## FeSi-type ruthenium monosilicide
PET-OMAD-S (machine-learned potential) results
polycrystalline longitudinal elastic wave velocity v_l: 6.240 km s⁻¹
S-wave velocity of the polycrystalline material: 3.301 km s⁻¹
Debye temperature derived from elastic moduli: 468.7 K

## PbLa₃ (Pm3̄m)
MACE-MPA-0 (machine-learned potential) results
polycrystalline longitudinal elastic wave velocity v_l: 2.881 km s⁻¹
S-wave velocity of the polycrystalline material: 1.630 km s⁻¹
Debye temperature derived from elastic moduli: 168.8 K

## L10 FeNi (P4/mmm)
GGA-PBEsol results
polycrystalline longitudinal elastic wave velocity v_l: 6.213 km s⁻¹
S-wave velocity of the polycrystalline material: 3.405 km s⁻¹
Debye temperature derived from elastic moduli: 511.6 K
experiment: FeNi (alloy, Fm-3m): Debye temperature 419 K (from elastic constants, from low-temperature single-crystal elastic constants)

## Lu₄Sb₃P (Pm3̄m)
revTPSS results
remark: doubtful
polycrystalline longitudinal elastic wave velocity v_l: 3.937 km s⁻¹
S-wave velocity of the polycrystalline material: 2.336 km s⁻¹
Debye temperature derived from elastic moduli: 260.7 K

## TiCo (Pm3̄m)
AM05 results
remark: doubtful
polycrystalline longitudinal elastic wave velocity v_l: 6.095 km s⁻¹
S-wave velocity of the polycrystalline material: 2.573 km s⁻¹
Debye temperature derived from elastic moduli: 371.9 K
experiment: Debye temperature 400 K (from elastic constants, quoted from Siethoff)

## Zr₃HfN₄ (Pm3̄m)
MACE-MPA-0 (machine-learned potential) results
polycrystalline longitudinal elastic wave velocity v_l: 6.979 km s⁻¹
S-wave velocity of the polycrystalline material: 3.785 km s⁻¹
Debye temperature derived from elastic moduli: 547.9 K

## CsCl-type LaHg (Pm-3m)
PET-MAD-S 1.6 (machine-learned potential) results
polycrystalline longitudinal elastic wave velocity v_l: 2.719 km s⁻¹
S-wave velocity of the polycrystalline material: 1.238 km s⁻¹
Debye temperature derived from elastic moduli: 134.2 K

## zinc-blende SiGe
LDA results
polycrystalline longitudinal elastic wave velocity v_l: 6.455 km s⁻¹
S-wave velocity of the polycrystalline material: 3.923 km s⁻¹
Debye temperature derived from elastic moduli: 470.9 K

## TiSnO₃ (Pm3̄m), in the SnZrO₃ lattice
MACE-MPA-0 (machine-learned potential) results
polycrystalline longitudinal elastic wave velocity v_l: 5.290 km s⁻¹
S-wave velocity of the polycrystalline material: 2.883 km s⁻¹
Debye temperature derived from elastic moduli: 390.9 K

## germanium (Ge), pressure: 3 GPa
GGA-PBE results
polycrystalline longitudinal elastic wave velocity v_l: 5.072 km s⁻¹
S-wave velocity of the polycrystalline material: 3.007 km s⁻¹
Debye temperature derived from elastic moduli: 349.6 K
experiment: Ge (Fd-3m) at ambient pressure: longitudinal speed of sound 5400 m/s, transverse speed of sound 3.1 km/s (293 K); Ge (diamond, Fd-3m) at ambient pressure: Debye temperature 370 K

## inverse perovskite PbCa₃O
SevenNet-l3i5 (machine-learned potential) results
polycrystalline longitudinal elastic wave velocity v_l: 4.629 km s⁻¹
S-wave velocity of the polycrystalline material: 2.602 km s⁻¹
Debye temperature derived from elastic moduli: 302.0 K

## face-centered cubic zirconium
ADP (force field) results
polycrystalline longitudinal elastic wave velocity v_l: 4.947 km s⁻¹
S-wave velocity of the polycrystalline material: 1.977 km s⁻¹
Debye temperature derived from elastic moduli: 233.2 K
experiment: Zr (P63/mmc): longitudinal speed of sound 4.65 km/s (polycrystal, 293 K), transverse speed of sound 2.3 km/s; Zr (hexagonal, P63/mmc): Debye temperature 290 K

## NiCu₇ (Fm3̄m)
PET-OMat-S (machine-learned potential) results
polycrystalline longitudinal elastic wave velocity v_l: 5.016 km s⁻¹
S-wave velocity of the polycrystalline material: 2.485 km s⁻¹
Debye temperature derived from elastic moduli: 366.6 K

## cubic double perovskite BiNaCs₂F₆
PET-OMat-S (machine-learned potential) results
polycrystalline longitudinal elastic wave velocity v_l: 3.199 km s⁻¹
S-wave velocity of the polycrystalline material: 1.767 km s⁻¹
Debye temperature derived from elastic moduli: 214.8 K

## lead selenide (PbSe) (Fm3̄m), in the PbS lattice
PET-OMat-S (machine-learned potential) results
polycrystalline longitudinal elastic wave velocity v_l: 3.349 km s⁻¹
S-wave velocity of the polycrystalline material: 1.653 km s⁻¹
Debye temperature derived from elastic moduli: 184.1 K
experiment: unstrained PbSe (Fm-3m): longitudinal speed of sound 3200 m/s, or 3.2 km/s (300 K, ultrasonic pulse-echo), Debye temperature 138 K (200 K, calorimetric); unstrained PbSe (NaCl type, Fm-3m): transverse speed of sound 1760 m/s

## gallium arsenide (GaAs)
GGA-PBE results
polycrystalline longitudinal elastic wave velocity v_l: 4.680 km s⁻¹
S-wave velocity of the polycrystalline material: 2.798 km s⁻¹
Debye temperature derived from elastic moduli: 318.5 K
experiment: longitudinal speed of sound 5.2 km/s (cubic), transverse speed of sound 3.35 km/s (single crystal, 300 K, piezoelectrically active shear mode), Debye temperature 344 K (zincblende, 300 K)

## silver (Ag)
CHGNet 0.3.0 (machine-learned potential) results
polycrystalline longitudinal elastic wave velocity v_l: 3.109 km s⁻¹
S-wave velocity of the polycrystalline material: 1.300 km s⁻¹
Debye temperature derived from elastic moduli: 167.1 K
experiment: longitudinal speed of sound 3.7 km/s, transverse speed of sound 1600 m/s, Debye temperature 226 K (from elastic constants, T to 0 K)

## B2AlSb3 (Imm2)
r²SCAN results
polycrystalline longitudinal elastic wave velocity v_l: 5.507 km s⁻¹
S-wave velocity of the polycrystalline material: 3.345 km s⁻¹
Debye temperature derived from elastic moduli: 394.8 K

## 2H-silicon carbide
GGA-PBEsol results
polycrystalline longitudinal elastic wave velocity v_l: 12.07 km s⁻¹
S-wave velocity of the polycrystalline material: 7.580 km s⁻¹
Debye temperature derived from elastic moduli: 1140 K
experiment: SiC (3C, F-43m): Debye temperature 1200 K (300 K); SiC (phase not stated): longitudinal speed of sound 13.06 km/s, transverse speed of sound 7.8 km/s (ceramic, armour-grade tile, density 3.154 g/cm3, ultrasonic)

## Ga4Sb3P (P-43m), on the lattice of In4Sb3P
GGA-PBEsol results
polycrystalline longitudinal elastic wave velocity v_l: 3.414 km s⁻¹
S-wave velocity of the polycrystalline material: 2.375 km s⁻¹
Debye temperature derived from elastic moduli: 241.7 K

## L12-ordered CuAu₃
EAM (force field) results
polycrystalline longitudinal elastic wave velocity v_l: 3.466 km s⁻¹
S-wave velocity of the polycrystalline material: 1.478 km s⁻¹
Debye temperature derived from elastic moduli: 198.6 K

## LiPbH3 (Pm-3m), on the lattice of LiBaH3
GGA-PBE results
polycrystalline longitudinal elastic wave velocity v_l: 3.140 km s⁻¹
S-wave velocity of the polycrystalline material: 1.995 km s⁻¹
Debye temperature derived from elastic moduli: 277.1 K

## Fe (Fm-3m)
EAM (force field) results
polycrystalline longitudinal elastic wave velocity v_l: 4.235 km s⁻¹
S-wave velocity of the polycrystalline material: 1.922 km s⁻¹
Debye temperature derived from elastic moduli: 282.2 K
experiment: Fe (Im-3m): longitudinal speed of sound 5900 m/s (298 K), transverse speed of sound 3224 m/s, or 3.224 km/s (293 K, soft iron); Fe (α (bcc), Im-3m): Debye temperature 470 K (ferromagnetic)

## Pb₃GeSe₄ (Pm3̄m), in the Ba₃GeSe₄ lattice
PET-MAD-S 1.6 (machine-learned potential) results
polycrystalline longitudinal elastic wave velocity v_l: 2.702 km s⁻¹
S-wave velocity of the polycrystalline material: 1.640 km s⁻¹
Debye temperature derived from elastic moduli: 167.1 K